Simulation summary

When Ta2WMo [P4/mmm] is calculated with r2SCAN meta-GGA, the unscreened plasma energy of free electrons is 7.79 eV, the least unscreened plasma energy over polarisations is 7.73 eV, the lowest plasmon is 14.99 eV, the plasmonic quality −ε1/ε2 at 633 nm is 0.21, the sunlight absorbed by an opaque piece is 34 % and the daylight through a 10 nm film is 28 %.
In the lab, AgInTe2 (I-42d) shows a band gap of 0.96 eV. When AgInTe2 [R3m] is calculated with HSE06 hybrid DFT, the computed band gap is 0.00 eV.
When CuNaO7P2 [Cc] is calculated with r2SCAN shifted to the HSE06 gap, the computed onset above band gap is 0.09 eV, the onset of direct absorption at 10 per μm is 2.47 eV, the direct absorption at 589 nm is 0.00 per μm and the efficiency of an ideal solar cell 0.5 μm thick by direct absorption is 15.8 %.
When In2S3 [C2/m] is calculated with r2SCAN meta-GGA, the electron mass (at 20° from c) is 0.12 m_e, the electron mass (at 20° from the normal to the bc plane) is 0.15 m_e and the electron mass (along b) is 0.16 m_e.
When FeRu5V4 [P4/mmm] is calculated with r2SCAN meta-GGA, the unscreened plasma energy of free electrons is 4.39 eV, the least unscreened plasma energy over polarisations is 3.57 eV, the lowest plasmon is 10.70 eV, the sunlight absorbed by an opaque piece is 38 %, the daylight through a 10 nm film is 11 % and the width of hyperbolic range is 0.00 eV.
When CaAg3Al2 [P6/mmm] is calculated with r2SCAN meta-GGA, the resistivity times mean free path along worst axis is 16.0 ×10⁻¹⁶ Ω m².
When F6RhZn [P-31c] is calculated with r2SCAN meta-GGA, the mean Bader basin volume (Zn) is 8.5 Å³, the mean Bader basin volume (Rh) is 10.4 Å³ and the mean Bader basin volume (F) is 12.9 Å³.
When SrMoO3 [P4/mmm] is calculated with HSE06 hybrid DFT, the sizes of the largest moments within atomic spheres (Mo) is 0.97 μB.